First-principles data

PbFCl-type BiOBr; PBE; mean atomic volume: 25 Å³ per atom; vs measured: volume 20.64 Å³/atom (diffraction)
Li4PdO4 (Pc); r2SCAN; mean atomic volume: 9 Å³ per atom
Li2FeGaO4 (I-42m); r2SCAN; mean atomic volume: 11 Å³ per atom
HgAsP (R3); r²SCAN+rVV10; mean atomic volume: 26 Å³ per atom
FeSbO3 (C2/c); r2SCAN; mean atomic volume: 15 Å³ per atom
Hf3In (R3m); r2SCAN; mean atomic volume: 22 Å³ per atom
LiCu4FeO8 (F-43m); r2SCAN; mean atomic volume: 10 Å³ per atom
matlockite-type CaIF (P4/nmm); HSE06+D3; mean atomic volume: 23 Å³ per atom
Cs3FeSe3 (C2/m); r²SCAN+rVV10; mean atomic volume: 37 Å³ per atom
Ga(BH4)Cl2 (P2_1/m); r²SCAN+D4; mean atomic volume: 16 Å³ per atom
BaPdTeO5 (Imma); r²SCAN+rVV10; mean atomic volume: 14 Å³ per atom
MnCuAs (P-62m); PBE; mean atomic volume: 15 Å³ per atom
YCrFeSi2 (I-4m2); r2SCAN; mean atomic volume: 16 Å³ per atom
Cs2LaBiSe4 (R-3m); HSE06+D3; mean atomic volume: 33 Å³ per atom
Mg6Pd (Cmcm); PBE; mean atomic volume: 21 Å³ per atom
TbMg7 (R-3m); PBE; mean atomic volume: 24 Å³ per atom
CaPtGa (Pnma); r2SCAN; mean atomic volume: 20 Å³ per atom; vs measured: volume 20.14 Å³/atom (diffraction)
Na2YO(PO4) (P4/nmm); r2SCAN; mean atomic volume: 13 Å³ per atom
K2Zn3As3 (P-62m); r²SCAN+rVV10; mean atomic volume: 29 Å³ per atom
NaHgMnF6 (P21); r²SCAN+U+rVV10; mean atomic volume: 13 Å³ per atom
TlGdSe2 (R-3m); r2SCAN; mean atomic volume: 30 Å³ per atom
TmPtSn (P-62m); PBE; mean atomic volume: 21 Å³ per atom
CaTiN2 (R-3m); PBE; mean atomic volume: 12 Å³ per atom; vs measured: CaTiN2 (Pmmn): volume 13.41 Å³/atom (293 K, diffraction)
Sr2Ag2C12Se3 (P1); r²SCAN+rVV10; mean atomic volume: 15 Å³ per atom